DFT-r2SCAN gives Ru2PtNi (space group P2/m) (at 6 GPa) a density of states within about 0.2 eV of the Fermi energy of 1.420 states/eV per atom and an avg. Fermi velocity vF of 3.222 10⁵ m/s.
DFT-PBEsol predicts that cubic AgCu₂In (space group F-43m, cubic) has a density of states within about 0.2 eV of the Fermi energy of 0.267 states/eV per atom and an avg. Fermi velocity vF of 12.83 10⁵ m/s.
LDA (VWN) predicts that tetragonal La₂Cu₂Mg (space group P4/mbm, tetragonal) has a density of states within about 0.2 eV of the Fermi energy of 0.977 states/eV per atom.
DFT-PBEsol gives W3Ni2Al4 (space group C222) (at 5 GPa) a density of states within about 0.2 eV of the Fermi energy of 0.717 states/eV per atom.
DFT-PBE predicts that Fe5Co4Ni (space group P4/mmm) has a density of states within about 0.2 eV of the Fermi energy of 0.847 states/eV per atom, a spin polarization P close to the Fermi level of -67.70 % and a maximum local spin moment of 2.733 μ_B.
WC gives Fe3PtNi4 (space group P4/mmm) a density of states within about 0.2 eV of the Fermi energy of 0.754 states/eV per atom, a spin polarization P close to the Fermi level of -52.90 % and a maximum local spin moment of 2.809 μ_B.
DFT-PBEsol gives hexagonal AuAg₃In₂ (space group P-6m2, hexagonal) ((0001) plane strained biaxially by +3.6%, remaining dimensions unchanged) a density of states within about 0.2 eV of the Fermi energy of 0.237 states/eV per atom, a strain-induced change in total energy of 32.87 meV/atom and a mean biaxial stress (tension positive) of 7.298 GPa.
LAK gives orthorhombic Ru₃Ir₅ (space group Amm2, orthorhombic) (+2.4% equibiaxial strain in (001)) (remark: doubtful: the k-mesh, or the interpolation on it, may be too coarse) a density of states within about 0.2 eV of the Fermi energy of 1.005 states/eV per atom.
DFT-r2SCAN predicts that orthorhombic ZrNiSi₂ (space group Pmn2₁, orthorhombic) (+1.5% equibiaxial strain in (100)) has a density of states within about 0.2 eV of the Fermi energy of 0.265 states/eV per atom.
DFT-r2SCAN gives δ-WN (space group P-6m2) (-1.5% biaxial strain in the (0001) plane) a density of states within about 0.2 eV of the Fermi energy of 0.490 states/eV per atom, an avg. Fermi velocity vF of 7.446 10⁵ m/s, a strain-induced change in total energy of 8.561 meV/atom and a mean biaxial stress (tension positive) of -9.868 GPa.
DFT (LDA) gives NaCl-type cerium antimonide (+2% equibiaxial strain in (001)) (remark: doubtful) a density of states within about 0.2 eV of the Fermi energy of 3.359 states/eV per atom and a spin polarization P close to the Fermi level of 94.71 %.
In the lab, unstrained MnAuSb (F-43m) shows an ordered moment of 4.2 μB (for Mn). vdW-DF-cx predicts that MnAuSb (space group F-43m) (on the lattice of MnPtSb) has a density of states within about 0.2 eV of the Fermi energy of 0.483 states/eV per atom, an avg. Fermi velocity vF of 4.567 10⁵ m/s, a spin polarization P close to the Fermi level of -43.92 % and a maximum local spin moment of 4.121 μ_B.
vdW-DF-C09 predicts that HfZrN2 (space group P4/mmm) has a density of states within about 0.2 eV of the Fermi energy of 0.308 states/eV per atom and an avg. Fermi velocity vF of 10.29 10⁵ m/s.
DFT (LDA) gives GeSn3C4 (space group Pmm2) a density of states within about 0.2 eV of the Fermi energy of 0.272 states/eV per atom.
vdW-DF-cx gives trigonal WVS₂Se₂ (space group P3m1, trigonal) (-2% equibiaxial strain in (0001)) a density of states within about 0.2 eV of the Fermi energy of 0.282 states/eV per atom, a spin polarization P close to the Fermi level of -25.30 % and a maximum local spin moment of 0.771 μ_B.
DFT-PBEsol gives cubic LaCoO3 (space group Pm-3m) (at 1.5 GPa) a density of states within about 0.2 eV of the Fermi energy of 0.825 states/eV per atom, a spin polarization P close to the Fermi level of -78.94 % and a maximum local spin moment of 1.213 μ_B.